Computed values

Rb2PtI6 in Fm-3m by HSE06 => calculated E$_{g}$^dir 1.21 eV [experiment: optical gap 1.33 eV (powder)]